Simulation summary

* ordered GaTe0.5Se0.5 in P-3m1, 2D sheet, 3 layers: PBE0@PBE theoretical energy gap 2.0 eV [observed: GaTe0.5Se0.5 (alloy, monoclinic, C2/m): band gap = 1.8 eV (nanostructure, photoluminescence)]